| Compound | Symmetry | System | Method | Remark | Result | lab value |
|---|---|---|---|---|---|---|
| TiSnS4 | I-4m2 | pressurized to 1.5 GPa | vdW-DF-C09 | doubtful: it relaxed to a cell whose proportions differ from the given one's by over 8% | volume 22.6 Å3/atom | - |
| wolframite-type ScTaO4 | P2/c | - | LAK | doubtful: it includes the strain energy of another functional's geometry | E − E(P-4m2) -180.6 meV per atom | - |
| ordered CaTi0.5Zr0.5O3 | P4/mmm | pressurized to 4 GPa | PBEsol | - | average electron effective mass 0.56 m_e | - |
| SrAl2ZrO6 | R32 | - | PBEsol | - | average electron effective mass 1.50 m_e | - |
| ordered Sn0.5Si0.5O2 | P2 | - | PBEsol | - | static dielectric constant ε_0 7.4 | - |
| NiSi2 | Fm-3m | - | PBE | - | mean density of states in a window of roughly ±0.2 eV centred on E_F 0.290 states/eV per atom; mean Fermi velocity ⟨v_F⟩ 6.736 10⁵ m/s | - |
| ordered Zn0.5Cd0.5Te | P-4m2 | pressurized to 3 GPa | LDA | - | volume 28.0 Å3/atom | - |
| ordered W0.75Mo0.25Te2 | Pmm2 | - | LDA | - | calculated band gap 0.72 eV | - |
| ordered In0.4Ga0.6P0.4As0.6 | Cm | - | PBEsol | - | volume 23.6 Å3/atom | - |
| hcp Fe | P63/mmc | - | PBE | doubtful | mean density of states in a window of roughly ±0.2 eV centred on E_F 1.283 states/eV per atom; mean Fermi velocity ⟨v_F⟩ 3.572 10⁵ m/s; G_H 182.5 GPa; aggregate Young's modulus Y (VRH) 452.6 GPa; c11 537.0 GPa; c12 175.0 GPa | Fe (α, Im-3m): shear modulus = 82 GPa (293 K), Young's modulus = 210 GPa (293 K) |
| TaMo3N2 | C2/m | - | r2SCAN+rVV10 | - | calculated band gap 0.00 eV | - |
| Mn3AsO7 | R3m | - | PBE+U | - | magnetization M 1.09 μ_B/atom | - |
| 4H-Ge | - | -3% isotropic strain within the (0001) plane | PBE0 | - | calculated band gap 1.24 eV | - |
| GaAl3N4 | P1 | Cm order with 42% unlike pairs | PET-MAD-S 1.6 (machine-learned potential) | - | energy per atom referenced to the Pm atomic arrangement 0.178 meV per atom | - |
| Ni2MnGa | Fm-3m | - | RPBE | - | mean density of states in a window of roughly ±0.2 eV centred on E_F 0.705 states/eV per atom; mean Fermi velocity ⟨v_F⟩ 4.206 10⁵ m/s; spin polarization near the Fermi level -35.48 %; largest local magnetic moment (spin contribution) 3.400 Bohr magnetons | ordered moment = 2.27 μB (for Mn, 230 K, Mn on Mn site) |
| ZnSnO3 | R32 | pressurized to 5 GPa | PBEsol | - | a 5.237 Å; c lattice constant 14.05 Å; mass density 6.929 g/cc; average nearest-neighbor distance 2.016 Å; minimum distance from O to its nearest neighbors 2.005 Å; longest center-to-vertex distance in the O coordination polyhedron 2.242 Å | - |
| Sc2Ge2Te5 | P3m1 | P3m1 order with 36% unlike pairs | r2SCAN | doubtful: it includes the strain energy of another functional's geometry | formation energy -0.76 eV per atom | - |
| WMoTe4 | - | sheet | PBE+U | - | frequency of the lowest Γ-point optical mode (negative values denote imaginary frequencies) 66.72 cm-1 | - |
| ScNbO4 | Cmmm | - | PBEsol | doubtful: it includes the strain energy of another functional's geometry | formation energy -3.04 eV per atom | - |
| rhombohedral perovskite KNbO3 | - | - | HSE06@PBE | - | calculated band gap 4.27 eV | - |
| LaCrGe3 | P63/mmc | -3% uniaxial strain along [11-20] | PBE | - | a 6.203 Å; c lattice constant 5.795 Å; mass density 7.171 g/cc; average nearest-neighbor distance 2.606 Å; minimum distance from Cr to its nearest neighbors 2.491 Å; longest center-to-vertex distance in the Cr coordination polyhedron 2.525 Å | unstrained LaCrGe3 (P63/mmc): a = 6.2, c = 5.766 Å (295 K, diffraction) |
| TiW | P4/mmm | - | PW91 | - | mean density of states in a window of roughly ±0.2 eV centred on E_F 1.203 states/eV per atom; mean Fermi velocity ⟨v_F⟩ 3.914 10⁵ m/s; spin polarization near the Fermi level -2.53 %; largest local magnetic moment (spin contribution) 0.301 Bohr magnetons | - |
| TlVCGe | R3m | - | PET-OMat-S (machine-learned potential) | - | volume 21.1 Å3/atom | - |
| Fe4PtNi5 | P2/m | -4.5% isotropic strain within the (100) plane | PBEsol | - | a 6.299 Å; unit-cell parameter b 2.424 Å; c lattice constant 7.205 Å; mass density 11.04 g/cc; average nearest-neighbor distance 2.394 Å; minimum distance from Ni to its nearest neighbors 2.363 Å | - |
| TlAlH4 | I4/mcm | +4.5% isotropic strain within the (001) plane | PBE | - | volume 12.9 Å3/atom | - |
| Ta2Mo2Co11Ni | Amm2 | - | PBEsol | - | magnetization M 0.16 μ_B/atom | - |
| Sn4CdS5 | I-4m2 | - | SevenNet-0 (machine-learned potential) | without LO-TO splitting | highest Γ-point phonon frequency 264 cm-1 | - |
| ordered Si0.5Ge0.5 | P-6m2 | - | HSEsol | - | calculated minimum vertical band gap 0.783 eV | - |
| Mn2PBr | P3m1 | - | optB88-vdW | - | volume 21.6 Å3/atom | - |
| CsYCdSe3 | Cmcm | - | PBE | - | a 4.302 Å; unit-cell parameter b 16.36 Å; c lattice constant 11.21 Å; mass density 4.809 g/cc; average nearest-neighbor distance 2.865 Å; minimum distance from Cd to its nearest neighbors 2.622 Å | a = 4.239, b = 15.819, c = 11.064 Å (153 K, diffraction, on the paper's own axes), density = 5.114 g/cm³ (orthorhombic, 153 K, calculated from X-ray cell) |
| BeS3 | P-421m | - | PBEsol | - | formation energy -0.14 eV per atom | - |
| Rb2MnF6 | Fm-3m | -1.6% isotropic strain within the (111) plane | PBEsol | - | volume 16.5 Å3/atom | unstrained Rb2MnF6 (Fm-3m): volume = 16.64 Å³/atom (diffraction) |